Formula; Space group; System; Method; Remark; Result; experimental value
cubic Laves phase Ir2Y; -; -; DFT (r2SCAN); -; V/N 17.9 Å³/atom; volume 17.75 Å³/atom (diffraction)
cesium manganese hydride (CsMnH3); Pm-3m; -; PBE0; -; calculated electronic band gap 3.57 eV; -
Mg-Ni compound MgNi; Pm-3m; -; PET-MAD-S 1.6 (machine-learned potential); -; V/N 13.6 Å³/atom; -
silver indium gallium telluride (Ag2InGaTe4); Ama2; -; PET-OMat-S (machine-learned potential); -; "polycrystalline shear modulus in the Voigt-Reuss-Hill approximation 11.61 GPa; aggregate Young's modulus Y (VRH) 31.43 GPa; highest Gamma-point phonon wavenumber of the calculated cell 191.2 cm⁻¹; total energy with respect to the I-4-ordered phase 42.51 meV atom⁻¹; VRH Poisson's ratio 0.354; longitudinal sound velocity vl (polycrystalline) 3.028 km s⁻¹"; -
ruthenium cobalt platinum silicide (RuCo2PtSi4); R-3m; -; SevenNet-0 (machine-learned potential); doubtful: it relaxed to a cell whose proportions differ from the given one's by over 8%; elastic stiffness coefficient c44 37.38 GPa; -
rock-salt lead telluride; Fm-3m; -; DFT (r2SCAN); -; "longitudinal sound velocity vl (polycrystalline) 3.117 km s⁻¹; vt (polycrystal) 1.821 km s⁻¹; ΘD (elastic) 184.3 K"; longitudinal speed of sound 2910 m/s (rock-salt, ultrasonic), transverse speed of sound 1600 m/s (NaCl type), Debye temperature 130 K (calorimetric)
ordered Si0.5Ge0.125Sn0.375; P2; uniaxial strain ε = +3% along [010]; GFN1-xTB (tight binding); -; V/N 25.0 Å³/atom; -
titanium yttrium scandium oxide (TiYSc2O6); R32; -; DFT (r2SCAN); -; V/N 12.3 Å³/atom; -
HfPtSe2Te2; Pm; -; DFT (LDA); doubtful: it includes the strain energy of another functional's geometry; formation energy per atom -0.66 eV/atom; -
gold silver selenide (AuAgSe); Pmmm; at 15 GPa; PET-MAD-S 1.6 (machine-learned potential); -; V/N 20.5 Å³/atom; -
CSnO4; P21; -; DFT (r2SCAN); doubtful; orientationally averaged effective hole mass (harmonic average) 4.071 m_0; -
Ni-Co-Al compound Ni5Co3Al8; Pmmm; -; DFT (PBEsol); -; "crystallographic density Dx 6.153 g/cm3; average nearest-neighbor distance 2.461 Å; a-axis lattice constant 2.852 Å; unit cell dimension b 5.693 Å; c 11.40 Å; average Ni-site bond length (first coordination sphere) 2.562 Å"; -
silver copper chloride (AgCuCl2); P3m1; under biaxial strain of +2.4% in the (0001) plane; DFT (LDA); -; average electron effective mass 0.18 m_0; -
orthorhombic NiTiSi; Pnma; -; AM05; -; calculated electronic band gap 0.00 eV; -
cadmium indium aluminum telluride (CdInAlTe4); -; sheet; SevenNet-0 (machine-learned potential); -; formation energy per atom -0.37 eV/atom; -
zinc nickel oxide (ZnNi2O4); Imma; uniaxial strain ε = -2.25% along [100]; DFT (PBEsol); -; "distance from O to its farthest first-shell neighbor 2.050 Å; avg. transverse strain εT 0.860 %"; -